Simulation summary

In2BP3O12 (P63/m) by DFT (PBE) => lattice constant a 8.322 Å, lattice constant c 7.906 Å [expt.: a = 8.17, c = 7.737 Å (293 K, diffraction)]
SrMgSnSe4 (Fdd2) by DFT (PBEsol) => lattice constant a 21.595 Å, lattice constant b 21.856 Å, lattice constant c 13.337 Å [expt.: a = 21.76, b = 21.858, c = 13.406 Å (293 K, diffraction, on the paper's own axes)]
sodium hexafluoroaluminate (#14) by revPBE => lattice constant a 5.586 Å, lattice constant b 5.781 Å, lattice constant c 9.808 Å, cell angle β 124.64 degrees [expt.: a = 5.414 Å (monoclinic alpha phase, 295 K, P21/n setting, diffraction, on the paper's own axes)]
cesium tetrachlorocuprate (#62) by revTPSS => lattice constant a 9.979 Å, lattice constant b 7.739 Å, lattice constant c 12.446 Å [expt.: a = 9.769, b = 7.607, c = 12.381 Å (diffraction, on the paper's own axes)]
Mn2 Ti1 (#194) by DFT (PBEsol) => lattice constant a 4.673 Å, lattice constant c 7.726 Å [expt.: a = 4.825, c = 7.917 Å (C14)]
alpha-CoI2 (P-3m1) by optB88-vdW => lattice constant a 3.912 Å, lattice constant c 6.363 Å [expt.: a = 3.96 Å]
Ba3 O13 V4 (#15) by DFT (r2SCAN) => lattice constant a 15.966 Å, lattice constant b 8.878 Å, lattice constant c 10.243 Å, cell angle β 111.60 degrees [expt.: a = 16.107, b = 8.949, c = 10.171 Å (powder XRD, on the paper's own axes)]
Nd2Zr2O7 (Fd-3m) by DFT (r2SCAN) => lattice constant a 10.706 Å [expt.: a = 10.661 Å (pyrochlore)]
CsCl-type NiGa by vdW-DF3-opt2 => lattice constant a 2.899 Å [expt.: a = 2.886 Å (diffraction)]
Pb2O3 (P21/c) by HSEsol => lattice constant a 7.524 Å, lattice constant b 5.597 Å, lattice constant c 7.781 Å, cell angle β 113.03 degrees
Cd4 I3 P2 (#61) by rVV10 => lattice constant a 12.825 Å, lattice constant b 13.101 Å, lattice constant c 12.896 Å [expt.: a = 12.654, b = 12.89, c = 12.725 Å (diffraction, on the paper's own axes)]
lithium hydroxide (#129) by HSE06+D3 => lattice constant a 3.468 Å, lattice constant c 4.075 Å [expt.: a = 3.56, c = 4.34 Å (tetragonal)]